Computed values

Compound & Symmetry & Case & Functional & Remark & Calculated lowest direct bandgap [eV] & experimental value \\
\hline
Se & P3121, No. 152 & - & HSE06+D3(BJ) & - & 1.457 & smallest direct gap 1.95 eV (at an unstated temperature) \\
Cd3HgTe4 & R3m & - & r²SCANh & - & 0.978 & Cd0.75Hg0.25Te (alloy, F-43m): optical gap 1.15 eV (film, electrodeposited as x = 0.72, annealed at 300 C with Hg loss, optical absorption) \\
alpha-As2Te3 & - & ε_biax = +2% in the (001) plane, all other strains zero & DD-r²SCANH & - & 0.660 & unstrained As2Te3 (monoclinic, C2/m): band gap 1.0 eV (0 K) \\
ordered CdSnAs0.5PSb0.5 & C2, No. 5 & - & revTPSS & doubtful: the gap is so narrow that the bands may be crossed or inverted & 0.021 & - \\